{"formula": "ScBi2AlO6", "sg": "R3", "xc": "r²SCAN", "calculated electronic band gap [eV]": 3.36}
{"formula": "LiFeF3", "sg": "P213", "xc": "PBEsol", "mass per unit volume [g/cm3]": 3.710, "mean nearest-neighbour distance [Å]": 1.959, "lattice constant a [Å]": 5.986, "average Fe-site bond length (6 nearest neighbors) [Å]": 2.058}
{"formula": "InSe", "case": "2D form", "xc": "PBEsol", "CBM effective mass [m_e]": 0.17}
{"formula": "Au₄Pd₅Sn₃", "sg": "P3m1", "xc": "PBEsol", "formation energy from the elements [eV/atom]": -0.27}
{"formula": "CuInCl₄", "sg": "C2/m", "xc": "PBE+D3", "remark": "doubtful", "hole eff. mass (directional harmonic avg.) [m_e]": 3.340}
{"formula": "InCuO", "sg": "Cmme", "case": "at 3 GPa", "xc": "PBE", "D(E) averaged from about 0.2 eV below to about 0.2 eV above EF [states/eV per atom]": 0.120}
{"formula": "Sn₃V₂S₂Se₈", "sg": "P3m1", "xc": "vdW-DF-cx", "net spin moment [μ_B/atom]": 0.15}
{"formula": "RbAgF₃", "sg": "I4/mcm", "xc": "r²SCAN", "D(E) averaged from about 0.2 eV below to about 0.2 eV above EF [states/eV per atom]": 0.226}
{"formula": "CoMg2", "sg": "P-3m1", "xc": "PBEsol", "D(E) averaged from about 0.2 eV below to about 0.2 eV above EF [states/eV per atom]": 0.762, "spin polarization near the Fermi level [%]": -48.03, "maximum spin magnetic moment on a single atom [μ_B]": 1.231}
{"formula": "TiCo₂Hg", "sg": "Fm3̄m", "xc": "r²SCAN", "V/N [Å^3/atom]": 13.6}
{"formula": "PbSnTe₂", "sg": "Pmm2", "xc": "PBEsol", "K0 [GPa]": 43}
{"formula": "Ba3SrNb2O9", "sg": "P63/mmc", "xc": "r²SCAN", "calculated smallest direct gap [eV]": 3.926}
{"formula": "Y2Fe2AlSb", "sg": "Amm2", "xc": "SevenNet-l3i5 (machine-learned potential)", "K0 [GPa]": 89}
{"formula": "cubic GaN", "case": "+2.25% [001] uniaxial strain", "xc": "PBE", "CBM effective mass [m_e]": 0.14, "experiment": "unstrained GaN (zincblende, F-43m): electron mass 0.15 m_e (band edge)"}
{"formula": "Li₂TaNbO₆", "sg": "R3", "case": "+0.75% (112̄0) biaxial strain", "xc": "PBEsol", "lattice strain perpendicular to the (112̄0) planes [%]": -0.463}
{"formula": "CdCl₂", "sg": "R3̄m", "case": "+3% (0001) biaxial strain", "xc": "PBE+D4", "V/N [Å^3/atom]": 25.8, "experiment": "unstrained CdCl2 (R-3m): volume 24.94 Å³/atom (diffraction)"}
{"formula": "TlI", "sg": "P6₃/mmc", "xc": "PET-OMAD-S (machine-learned potential)", "remark": "doubtful: it includes the strain energy of another functional's geometry", "formation energy from the elements [eV/atom]": -0.64, "experiment": "TlI (Cmcm): formation enthalpy -29.6 kcal/mol, or -0.642 eV/atom (single crystal, 298 K)"}
{"formula": "TiIrBr₆", "sg": "C2/c", "xc": "PET-OMat-S+D3(BJ) (machine-learned potential)", "V/N [Å^3/atom]": 26.3}
{"formula": "KAuH₂O₂", "sg": "Pm", "xc": "PBEsol", "mass per unit volume [g/cm3]": 5.831, "mean nearest-neighbour distance [Å]": 1.445, "lattice constant a [Å]": 3.040, "unit cell dimension b [Å]": 4.159, "cell parameter along the c axis [Å]": 6.221, "β (conventional cell) [deg]": 102.1}
{"formula": "AlNbO₂", "sg": "R3̄m", "xc": "SevenNet-l3i5 (machine-learned potential)", "elastic constant C11 [GPa]": 511.8, "elastic constant C12 [GPa]": 160.3, "elastic constant C13 [GPa]": 69.19, "elastic constant C33 [GPa]": 675.8, "elastic constant C44 [GPa]": -78.53}
{"formula": "Cs₄WTeO₆", "sg": "P3", "case": "[11̄00], [112̄0] shear strain component = +6.75%", "xc": "PET-OMAD-S (machine-learned potential)", "strain energy [meV atom⁻¹]": 1.743, "shear component of the stress tensor [GPa]": 0.420}
{"formula": "Cu2GePSb", "sg": "P4mm", "xc": "PET-MAD-S 1.6 (machine-learned potential)", "formation energy from the elements [eV/atom]": 0.16}
{"formula": "Ga₂AlP₂Sb", "sg": "Imm2", "xc": "revPBE", "CBM effective mass [m_e]": 0.17}
{"formula": "ordered Mg₀.₅Zn₀.₅Se", "sg": "R3m", "xc": "PBE", "K0 [GPa]": 50}
{"formula": "Sn₂GeSi₃N₈", "sg": "C2", "xc": "PBEsol+D3", "CBM effective mass [m_e]": 0.28}
{"formula": "Si2CGe", "sg": "R3m", "case": "+1% biaxial strain in the (0001) plane, other dimensions held", "xc": "GFN1-xTB (tight binding)", "D(E) averaged from about 0.2 eV below to about 0.2 eV above EF [states/eV per atom]": 0.101}
{"formula": "ordered Ti₀.₂₅Zr₀.₇₅O₂", "sg": "Pmmm", "xc": "MACE-MPA-0 (machine-learned potential)", "V/N [Å^3/atom]": 10.9}
{"formula": "YbZnS2", "sg": "R-3m", "xc": "MACE-MPA-0 (machine-learned potential)", "remark": "without LO-TO splitting", "maximum zone-center phonon frequency (no LO-TO splitting) [cm^-1]": 296}
{"formula": "WSbCl", "sg": "P-6m2", "xc": "rSCAN", "calculated electronic band gap [eV]": 0.00}
{"formula": "SrCaTi2O6", "sg": "R3m", "xc": "rigid-ion Morse (force field)", "remark": "doubtful", "V/N [Å^3/atom]": 11.7}
{"formula": "B1 NaBr", "xc": "rev-vdW-DF2", "V/N [Å^3/atom]": 26.5, "experiment": "volume 26.65 Å³/atom (305 K, diffraction)"}
{"formula": "ordered In₀.₅Al₀.₅N", "sg": "P3m1", "case": "+0.5% (0001) biaxial strain", "xc": "PBE", "remark": "without LO-TO splitting", "maximum zone-center phonon frequency (no LO-TO splitting) [cm^-1]": 684}